Calculations on BeGeAs$_2$ (space group I$\bar{4}$2d) with Boltzmann equation in r2SCAN yield a fraction of the phonon thermal conductivity carried by interband tunneling at room temperature (r2SCAN BTE) of 0.30 %, a max-to-min anisotropy ratio of the phonon thermal conductivity at room temperature from r²SCAN BTE calculations of 1.02, a κ$_{lat}$ along the lowest-conductivity axis (T = 300 K, BTE, r²SCAN) of 45.32 W/mK, an average frequency-normalised phonon linewidth at room temperature (Boltzmann transport, r2SCAN) of 0.24 % and a r2SCAN direction-averaged lattice thermal conductivity κ$_L$ at room temperature of 46.1 W/mK.
Calculations on BeCdSi$_2$P$_4$ (space group I$\bar{4}$) with Boltzmann equation in r2SCAN yield a fraction of the phonon thermal conductivity carried by interband tunneling at room temperature (r2SCAN BTE) of 0.34 %, a max-to-min anisotropy ratio of the phonon thermal conductivity at room temperature from r²SCAN BTE calculations of 1.05, a κ$_{lat}$ along the lowest-conductivity axis (T = 300 K, BTE, r²SCAN) of 19.56 W/mK, an average frequency-normalised phonon linewidth at room temperature (Boltzmann transport, r2SCAN) of 0.43 % and a r2SCAN direction-averaged lattice thermal conductivity κ$_L$ at room temperature of 20.2 W/mK.
Calculations on CsVN$_2$ (space group Fd$\bar{3}$m) with Boltzmann equation in r2SCAN yield a fraction of the phonon thermal conductivity carried by interband tunneling at room temperature (r2SCAN BTE) of 15.00 %, a max-to-min anisotropy ratio of the phonon thermal conductivity at room temperature from r²SCAN BTE calculations of 1.00, a κ$_{lat}$ along the lowest-conductivity axis (T = 300 K, BTE, r²SCAN) of 8.24 W/mK, an average frequency-normalised phonon linewidth at room temperature (Boltzmann transport, r2SCAN) of 2.40 % and a r2SCAN direction-averaged lattice thermal conductivity κ$_L$ at room temperature of 8.2 W/mK.
With Boltzmann equation in r2SCAN, we obtain for LiRhS$_2$ (space group P$\bar{3}$m1) a fraction of the phonon thermal conductivity carried by interband tunneling at room temperature (r2SCAN BTE) of 1.61 %, a max-to-min anisotropy ratio of the phonon thermal conductivity at room temperature from r²SCAN BTE calculations of 8.12, a κ$_{lat}$ along the lowest-conductivity axis (T = 300 K, BTE, r²SCAN) of 1.79 W/mK, a mean fractional phonon linewidth ⟨Γ/ω⟩ at room temperature from r²SCAN of 2.4 % and a BTE-calculated mean phonon thermal conductivity κ$_{ph}$ at room temperature using the r²SCAN functional of 10.31 W/mK.
With Boltzmann equation in r2SCAN, we obtain for CuGa3As2Te2 (space group P-4m2) a fraction of the phonon thermal conductivity carried by interband tunneling at room temperature (r2SCAN BTE) of 0.42 %, a max-to-min anisotropy ratio of the phonon thermal conductivity at room temperature from r²SCAN BTE calculations of 1.62, a κ$_{lat}$ along the lowest-conductivity axis (T = 300 K, BTE, r²SCAN) of 9.42 W/mK, a mean fractional phonon linewidth ⟨Γ/ω⟩ at room temperature from r²SCAN of 0.7 % and a BTE-calculated mean phonon thermal conductivity κ$_{ph}$ at room temperature using the r²SCAN functional of 13.34 W/mK.
With Boltzmann equation in r2SCAN+rVV10, we obtain for Y3CuSnSe7 (space group P63, No. 173) a fraction of the phonon thermal conductivity carried by interband tunneling at room temperature (r2SCAN BTE) of 25.88 %, a max-to-min anisotropy ratio of the phonon thermal conductivity at room temperature from r²SCAN BTE calculations of 1.06, a κ$_{lat}$ along the lowest-conductivity axis (T = 300 K, BTE, r²SCAN) of 0.86 W/mK, an average frequency-normalised phonon linewidth at room temperature (Boltzmann transport, r2SCAN) of 2.39 % and a BTE-calculated mean phonon thermal conductivity κ$_{ph}$ at room temperature using the r²SCAN functional of 0.87 W/mK.
Calculations on KYTe$_2$ (space group R$\bar{3}$m) with Boltzmann equation in r2SCAN+rVV10 yield a fraction of the phonon thermal conductivity carried by interband tunneling at room temperature (r2SCAN BTE) of 2.27 %, a max-to-min anisotropy ratio of the phonon thermal conductivity at room temperature from r²SCAN BTE calculations of 1.74, a κ$_{lat}$ along the lowest-conductivity axis (T = 300 K, BTE, r²SCAN) of 2.42 W/mK, an average frequency-normalised phonon linewidth at room temperature (Boltzmann transport, r2SCAN) of 1.34 % and an isotropically averaged lattice contribution to the thermal conductivity at room temperature (vdW-corrected r2SCAN) of 3.6 W/mK.
Measurements on LiAlO2 (P41212) find a thermal conductivity of 13.5 W/(m K) (300 K, experimental value quoted from Ortiz et al.). Calculations on α-lithium aluminium oxide with Boltzmann equation in r2SCAN yield a fraction of the phonon thermal conductivity carried by interband tunneling at room temperature (r2SCAN BTE) of 1.68 %, a max-to-min anisotropy ratio of the phonon thermal conductivity at room temperature from r²SCAN BTE calculations of 2.80, a lowest directional κ$_L$ at room temperature (r2SCAN) of 10.9 W/mK, an average frequency-normalised phonon linewidth at room temperature (Boltzmann transport, r2SCAN) of 1.41 % and a BTE-calculated mean phonon thermal conductivity κ$_{ph}$ at room temperature using the r²SCAN functional of 23.90 W/mK.
In the lab, Cd0.5Zn0.5Te (alloy, F-43m) shows a thermal conductivity of 2.473 W/(m K) (295 K, photopyroelectric diffusivity and effusivity). Calculations on CdZnTe2 (space group I-42d) with Boltzmann equation in r2SCAN yield a fraction of the phonon thermal conductivity carried by interband tunneling at room temperature (r2SCAN BTE) of 1.98 %, a max-to-min anisotropy ratio of the phonon thermal conductivity at room temperature from r²SCAN BTE calculations of 1.08, a κ$_{lat}$ along the lowest-conductivity axis (T = 300 K, BTE, r²SCAN) of 5.20 W/mK, an average frequency-normalised phonon linewidth at room temperature (Boltzmann transport, r2SCAN) of 1.35 % and a r2SCAN direction-averaged lattice thermal conductivity κ$_L$ at room temperature of 5.48 W/mK.
As measured, GeS (Pnma) has a thermal conductivity of 2 W/(m K) (single crystal, 298 K, approximate). With Boltzmann equation in r2SCAN+rVV10, we obtain for orthorhombic germanium(II) sulfide a fraction of the phonon thermal conductivity carried by interband tunneling at room temperature (r2SCAN BTE) of 3.00 %, a κ$_L$,max/κ$_L$,min (r2SCAN+vdW, 300 K) of 5.79, a κ$_{lat}$ along the lowest-conductivity axis (T = 300 K, BTE, r²SCAN) of 1.90 W/mK, an average frequency-normalised phonon broadening at room temperature from r2SCAN including dispersion interactions of 1.2 % and a BTE-calculated mean phonon thermal conductivity κ$_{ph}$ at room temperature using the r²SCAN functional of 5.73 W/mK.
Measurements on Y2Si2O7 (C2/m) find a thermal conductivity of 5.4 W/(m K) (295 K). Calculations on Y$_2$Si$_2$O$_7$ (YPS) (space group P2$_1$/m) with Boltzmann equation in r2SCAN yield a fraction of the phonon thermal conductivity carried by interband tunneling at room temperature (r2SCAN BTE) of 4.64 %, a max-to-min anisotropy ratio of the phonon thermal conductivity at room temperature from r²SCAN BTE calculations of 1.15, a κ$_{lat}$ along the lowest-conductivity axis (T = 300 K, BTE, r²SCAN) of 6.99 W/mK, a mean fractional phonon linewidth ⟨Γ/ω⟩ at room temperature from r²SCAN of 1.5 % and a BTE-calculated mean phonon thermal conductivity κ$_{ph}$ at room temperature using the r²SCAN functional of 7.44 W/mK.
Calculations on AlGeTe3 (space group P-31m) with Boltzmann equation in r2SCAN+rVV10 yield a fraction of the phonon thermal conductivity carried by interband tunneling at room temperature (r2SCAN BTE) of 3.87 %, a max-to-min anisotropy ratio of the phonon thermal conductivity at room temperature from r²SCAN BTE calculations of 4.81, a κ$_{lat}$ along the lowest-conductivity axis (T = 300 K, BTE, r²SCAN) of 1.05 W/mK, an average frequency-normalised phonon linewidth at room temperature (Boltzmann transport, r2SCAN) of 2.39 % and an isotropically averaged lattice contribution to the thermal conductivity at room temperature (vdW-corrected r2SCAN) of 3.7 W/mK.
In the lab, CdGeP2 (I-42d) shows a thermal conductivity of 11 W/(m K) (chalcopyrite, 300 K). Calculations on chalcopyrite cadmium germanium diphosphide (space group I$\bar{4}$2d) with Boltzmann equation in r2SCAN+rVV10 yield a fraction of the phonon thermal conductivity carried by interband tunneling at room temperature (r2SCAN BTE) of 1.00 %, a max-to-min anisotropy ratio of the phonon thermal conductivity at room temperature from r²SCAN BTE calculations of 1.04, a κ$_{lat}$ along the lowest-conductivity axis (T = 300 K, BTE, r²SCAN) of 13.69 W/mK, an average frequency-normalised phonon linewidth at room temperature (Boltzmann transport, r2SCAN) of 0.68 % and a BTE-calculated mean phonon thermal conductivity κ$_{ph}$ at room temperature using the r²SCAN functional of 14.06 W/mK.
With Boltzmann equation in r2SCAN, we obtain for Ce$_5$Ti$_2$O$_{12}$ (space group C2/m) a fraction of the phonon thermal conductivity carried by interband tunneling at room temperature (r2SCAN BTE) of 11.46 % and an average frequency-normalised phonon linewidth at room temperature (Boltzmann transport, r2SCAN) of 3.83 %.
With Boltzmann equation in r2SCAN, we obtain for zircon scandium orthovanadate a fraction of the phonon thermal conductivity carried by interband tunneling at room temperature (r2SCAN BTE) of 19.40 %, a r2SCAN anisotropy ratio (max/min) of the lattice thermal conductivity κ$_L$ at room temperature of 1.04, a lowest directional κ$_L$ at room temperature (r2SCAN) of 3.79 W/mK, a mean fractional phonon linewidth ⟨Γ/ω⟩ at room temperature from r²SCAN of 4.0 % and a BTE-calculated mean phonon thermal conductivity κ$_{ph}$ at room temperature using the r²SCAN functional of 3.90 W/mK.
With Boltzmann equation in r2SCAN, we obtain for Li2CaGeO4 (space group I-42m) a fraction of the phonon thermal conductivity carried by interband tunneling at room temperature (r2SCAN BTE) of 5.00 %, a max-to-min anisotropy ratio of the phonon thermal conductivity at room temperature from r²SCAN BTE calculations of 1.55, a κ$_{lat}$ along the lowest-conductivity axis (T = 300 K, BTE, r²SCAN) of 5.67 W/mK, an average frequency-normalised phonon linewidth at room temperature (Boltzmann transport, r2SCAN) of 1.90 % and a r2SCAN direction-averaged lattice thermal conductivity κ$_L$ at room temperature of 7.7 W/mK.